DFT results

At the DFT (LDA) level, Ni2 Pt1 [I4/mmm, no. 139] (on the lattice of PtCu2) shows a net moment of 0.6 μB per atom.
At the PBE+D3(BJ) level, Ta2Mo2Se7Te [P3m1] (remark: without LO-TO splitting) shows a top optical phonon of 336 cm⁻¹.
At the PET-MAD-S 1.6 (machine-learned potential) level, Ga2 Mo1 [P63/mmc, no. 194] shows a volume of 16 Å³ per atom.
At the DFT (PBE) level, Li2 O6 Te1 Zr1 [R3, no. 146] (+0.8% biaxial strain in the (0001) plane) shows a lattice constant a of 5.266 Å, a lattice constant c of 13.94 Å, a density of 4.892 g/cm³, a mean distance to the nearest neighbour of 1.979 Å, a shortest distance from Li to its first shell of neighbours of 2.033 Å and a longest distance from Li to its first shell of neighbours of 2.035 Å. Experimentally, unstrained Li2 O6 Te1 Zr1 (R3) has a = 5.172, c = 13.847 Å (diffraction).
At the DFT (PBE) level, NaNbS2 [P63/mmc] (-1.5% biaxial strain in the (10-10) plane) shows a lowest optical phonon at the zone centre (negative if imaginary) of 55.92 cm⁻¹.
According to DFT (PBEsol), Au3 Co3 Sn2 [Amm2, no. 38] has a density of states within about 0.2 eV of the Fermi level of 1.185 states/eV per atom, a spin polarisation near the Fermi level of -63.38 % and a largest spin moment on one atom of 1.547 μB.
At the PET-OMat-S (machine-learned potential) level, a two-dimensional (2D) nanosheet of gallium(II) sulfide (GaS) shows a lowest optical phonon at the zone centre (negative if imaginary) of 65.77 cm⁻¹.
At the DFT (PBE) level, TiW [Pm-3m] (+0.5% biaxial strain in the (001) plane) (remark: without LO-TO splitting) shows a top optical phonon of 239 cm⁻¹.